First-principles data

r2SCAN meta-GGA run on CaZr2C2O (P4/nmm) finished: modulus of elasticity in shear = 134 GPa, Young's modulus = 321 GPa
r2SCAN meta-GGA run on Bi2WO6 (C2/m) finished: net spin moment = 0.00 μB/atom
HSE06+D3 run on NaCuCdGeS4 (#82) finished: theoretical smallest direct band-gap energy Eg,dir = 2.53 eV, theoretical band gap with SOC = 2.52 eV, density ρ = 3.92 g/cc, E_compound − E_competing phases = 12 meV atom⁻¹
r2SCAN+rVV10 run on InSnAsO6 (P-31c) finished: electron effective mass m* = 0.23 m_e
r2SCAN meta-GGA run on Nb3Co2NiSi3 (#62), (021) surface plane finished: surface energy σ = 2.91 J m-2
r2SCAN+rVV10 run on GaRhSe3 (R3m) finished: energy barrier for interlayer sliding = 2.61 meV Å⁻²
r2SCAN meta-GGA run on TiTa2Co2CuInSn2 (#44) finished: bulk modulus = 153 GPa
r2SCAN meta-GGA run on Ir2OsAs2S4 (#14), no spin finished: mean atomic volume = 16.1 Å³ per atom
r2SCAN meta-GGA run on LiScNbAl (F-43m) finished: mean atomic volume = 17.6 Å³ per atom
r2SCAN+U+rVV10 run on AgV2O6 (#2) finished: modulus of elasticity in shear = 15 GPa, Young's modulus = 40 GPa
a hybrid's calculation of manganese's light (HSE06 ΔSCF on r2SCAN+U's structure, scaled to measurement) run on MgBeF4 (#88) finished: Eem(Mn²⁺) = 2.4 eV
r2SCAN meta-GGA run on Ba3SrTi4O12 (#107), neutral O vacancy defect (VO) finished: change in net spin moment caused by a single vacancy = 0.00 μB
r2SCAN meta-GGA run on K2Si2O5 (#72) finished: ΔHf = -2.70 eV atom⁻¹ [experimental value: K2Si2O5 (phase not stated): formation enthalpy -574.7 kcal/mol, or -2.769 eV/atom (single crystal, 298 K)]
r2SCAN+rVV10, with faces that a learned potential relaxed and DFT didn't run on Ba2W3S8 (#150) finished: 5 nm particle formation energy from slabs optimized with a machine learning potential rather than DFT = -1.159 eV atom⁻¹
PET-MAD, on structures that it relaxed and DFT didn't run on TiTa2V2O10 (#113), (110) surface plane (remark: on (110), next to O and V) finished: machine-learned force field (MLFF) energy of side-by-side H2 dissociation products at MLFF-optimized geometries = 0.92 eV
r2SCAN+rVV10 run on CsW3S7 (#5), (10-1) surface plane (remark: perhaps lowered by a distortion) finished: surface energy σ = 0.66 J m-2